Calculated properties

formula  space group  case  expt.  method  remark  result
LiAg3  Cmmm  -  -  revPBE  doubtful: it relaxed to a cell whose proportions differ from the given one's by over 8%  calculated band gap 0.00 eV
WS2  -  sheet  -  GGA-PBEsol  -  mean distance to the nearest neighbour 2.407 Å; height between the outermost atoms 3.480 Å; lattice constant a 3.151 Å; lattice constant b 5.661 Å; mean distance from the S site to its 3 nearest neighbours 2.432 Å
Mo8N5  Cmmm  -  -  PET-OMat-S (machine-learned potential)  -  lowest optical phonon at the zone centre (negative if imaginary) -171.2 cm⁻¹
Mg2Zn2S3Se  P3m1  -  -  PET-OMat-S (machine-learned potential)  -  energy of formation -1.05 eV per atom
Li2CaSiO4  P3121  fixed Li2SrSiO4 cell  -  GGA-PBEsol  -  mean distance to the nearest neighbour 1.820 Å; mean distance from the Ca site to its 10 nearest neighbours 2.637 Å
C54-TiSi2  -  biaxially strained by +3.6% in the (001) plane  unstrained TiSi2 (Fddd): volume 14.14 Å³/atom (diffraction)  MACE-MPA-0 (machine-learned potential)  -  volume 14.8 Å³ per atom
MgTiO3  R3m  -  MgTiO3 (R-3): band gap 3.7 eV (298 K)  PBE0  -  calculated band gap 4.43 eV
hexagonal FeGe  -  NSP calculation  -  GGA-PBEsol  doubtful  density of states within about 0.4 eV of the Fermi level 1.519 states/eV per atom
HfZr3O8  P-42m  -  -  r2SCAN+D3(BJ)  -  volume 11.1 Å³ per atom
c-BP  -  -  band gap 2.2 eV (powder, optical spectroscopy)  HSE06@PBE  -  calculated band gap 1.97 eV
Mg2Zn3O5  Imm2  -  -  GGA-PBEsol  -  hole mass (harmonic mean over directions) 1.208 m_e
W2S3Te  Imm2  -  -  MACE-MPA-0+D3(BJ) (machine-learned potential)  -  volume 19.6 Å³ per atom
Br2Cl3F3  Cm  biaxially strained by +2.25% in the (001) plane  -  PBE+D3(BJ)  -  hole mass (harmonic mean over directions) 3.545 m_e; energy relative to the unstrained cell 0.441 meV/atom; mean in-plane stress, positive in tension 0.292 GPa
GeSb2Se4  -  sheet  -  revPBE  doubtful  electron affinity 5.58 eV
AlInAs2  P3m1  -  -  GGA-PBE  doubtful: it includes the strain energy of another functional's geometry  energy of formation -0.14 eV per atom
Sr2MgIrO6  Fm-3m  -  -  r²SCAN  not the ground state  largest spin moment on one atom 1.163 μB